Calculated properties

We ran r2SCAN meta-GGA on BaCaTi₂O₆ in P4/mmm (at 4 GPa) and found that its V/N is 11.9 Å³ per atom.
We ran Stillinger-Weber (force field) on wurtzite CdS in P6₃mc and found that its Hill shear modulus is 41.72 GPa, its Hill Young's modulus EH is 101.9 GPa, its C11 is 118.8 GPa, its C12 is 34.38 GPa, its C13 is 30.00 GPa and its C33 is 123.2 GPa. Experimentally, it has a shear modulus of 15 GPa (hexagonal, 293 K, polycrystal average from single-crystal data), a Young's modulus of 45 GPa, a C11 of 83.1 GPa (greenockite, single crystal, 298 K, constant electric field), a C12 of 58.1 GPa (wurtzite, 300 K), a C13 of 46.4 GPa (hexagonal (6mm), single crystal) and a C33 of 94.1 GPa (hexagonal, single crystal, 298 K).
When Bi₂Te₃ in R3̄m (-0.8% biaxial strain in the (0001) plane) is calculated with GFN1-xTB (tight binding), the energy difference ΔE with respect to the unstrained lattice is 0.510 meV/atom and the mean in-plane stress (negative in compression) is -0.344 GPa.
When WMoAl₁₀ in P312 (-1.5% uniaxial strain along [11-20]) is calculated with r2SCAN meta-GGA, the DOS near EF (about ±0.4 eV) is 0.171 states/eV per atom.
When Hf₅NbC₂N₄ in P3̄m1 is calculated with DFT (PBEsol), the DOS near EF (about ±0.4 eV) is 0.289 states/eV per atom.
We ran DFT (PBEsol) on brookite (TiO₂) and found that its V/N is 10.7 Å³ per atom. In the lab, it shows a volume of 10.72 Å³/atom (diffraction).
When CoAl₃ in P4/mmm is calculated with RPBE, the formation energy per atom is -0.25 eV atom⁻¹. Experimentally, CoAl3 (phase not stated) has a formation enthalpy of -36.4 kcal/mol (298 K).
When LiNbO₃ in Amm2 is calculated with GW (G0W0 from PBEsol), the calculated bandgap energy is 4.26 eV. In experiments on LiNbO3 (R3c), the band gap is 3.88 eV (UV absorption edge).
We ran HSE03 on a sheet of Sn2SeTe and found that its electron affinity is 3.55 eV.
We ran DFT (PBE) on La₂NiAl₈ in P4/mmm and found that its V/N is 20.0 Å³ per atom.
When cubic BaTiO₃ is calculated with DFT (PBE), the energy relative to the Amm2 phase is 14.22 meV/atom.
We ran r2SCAN meta-GGA on Ba₁₀InAl₁₀Bi in Pmm2 (+1.6% biaxial strain in the (001) plane) and found that its cell length a is 6.171 Å, its lattice constant b is 11.46 Å, its lattice parameter c is 10.47 Å, its D_calc is 4.411 g/cm³, its avg. NN distance rNN is 3.186 Å and its shortest Bi–neighbor distance in the first coordination shell is 3.542 Å.
When MoNb₅N₆ in P6̄m2 is calculated with PET-OMat-S (machine-learned potential), the V/N is 10.8 Å³ per atom.
When cubic PbHfO3 in Pm-3m is calculated with DFT-LDA, the electron band mass is 0.27 m_e.
When Sr₂HfTiO₆ in Pmm2 (+2% uniaxial strain along [010], other dimensions held) is calculated with DFT (PBEsol) (remark: doubtful), the harmonic mean of the directional hole effective masses is 1.473 m_e.
We ran PET-OMat-S (machine-learned potential) on Ge3Si3N8 in Imm2 (-4.5% uniaxial strain along [100]) and found that its energy difference ΔE with respect to the unstrained lattice is 31.88 meV/atom and its stress along the uniaxial loading direction (positive for tension) is -25.21 GPa.
When KBaTiNbO6 in F-43m is calculated with r2SCAN meta-GGA, the D_calc is 5.371 g/cm³, the avg. NN distance rNN is 2.161 Å, the cell length a is 7.995 Å and the average distance from the K site to its 12 nearest neighbors is 2.827 Å.
We ran DFT (PBEsol) on Al₄AsSb₃ in I4̄2m (+1.2% biaxial strain in the (001) plane) (remark: without LO-TO splitting) and found that its highest phonon wavenumber at q = 0 (without LO–TO splitting) is 340 cm-1.
When CaAl2Si2-type BaCd₂As₂ is calculated with DFT (PBEsol), the V/N is 26.7 Å³ per atom.
We ran SevenNet-l3i5+D3(BJ) (machine-learned potential) on HfZr₂TiO₈ in I4̄2m (+3% uniaxial strain along [100], other dimensions held) and found that its energy difference ΔE with respect to the unstrained lattice is 10.65 meV/atom and its stress along the uniaxial loading direction (positive for tension) is 9.988 GPa.
When TiPt₄Al in F4̄3m is calculated with DFT (PBEsol), the V/N is 16.3 Å³ per atom.
We ran r2SCAN meta-GGA on PtGeSTe in R3m and found that its V/N is 20.1 Å³ per atom.
We ran PET-OMAD-S (machine-learned potential) on Sn3GeO8 in Cmmm (+1% uniaxial strain along [010]) and found that its V/N is 11.6 Å³ per atom.
When Sc2InGaO6 in Cm (+1.5% uniaxial strain along [010], other dimensions held) is calculated with DFT (PBE) (remark: doubtful), the harmonic mean of the directional hole effective masses is 1.643 m_e.